First-principles data

Compound, Space group, Case, expt., Functional, Result
M'-YTaO4, P2/c, "neutral Y-on-Ta antisite, 24-atom cell", "YTaO4 (P2/c): optical gap 5.1 eV (at an unstated temperature, from absorption and luminescence, on a powder)", hybrid DFT (HSE06), theoretical widest gap near the Fermi level 3.553 eV; theoretical gap between filled and empty levels 1.947 eV; net spin moment of the cell 2 μB; largest spin moment on one atom 0.580 μB
ScAlO3, "R-3, No. 148", "(11-20) facet, 5.0 Å thick", -, DFT (r2SCAN), theoretical band gap 4.04 eV
L21 NbRu2Al, -, "(110) facet, 6.4 Å thick", -, DFT (LDA), mean distance to the nearest neighbour 2.572 Å; distance between the film's outermost nuclei 4.548 Å; shortest distance between two atoms 2.528 Å
ordered GaTe0.5Se0.5, "Cm, No. 8", "atomically thin sheet, 2 monolayers", -, PBE+D3(BJ), cleavage energy 0.33 J/m²
wurtzite InSb, -, "(11-20) facet, 4.7 Å thick", -, DFT-PBEsol, surface energy 0.38 J/m²
argutite (GeO2), -, "(110) facet, 9.5 Å thick", -, rigid-ion Morse (force field), surface energy 1.97 J/m²
Ge4P2BrCl, -, "C on the P site (C_P) (site 1 of 2) in a sheet, dopant: C, 25%", -, DFT-PBEsol, height between the outermost atoms 8.203 Å; mean distance from the doped site to its 4 nearest neighbours 2.036 Å; change in area per atom -2.615 %
ZrTi3Te4P2, -, "neutral Ti vacancy (site 3 of 3) in a sheet, 20-atom cell", -, DFT (LDA), density of states within about 0.4 eV of the Fermi level 0.532 states/eV per atom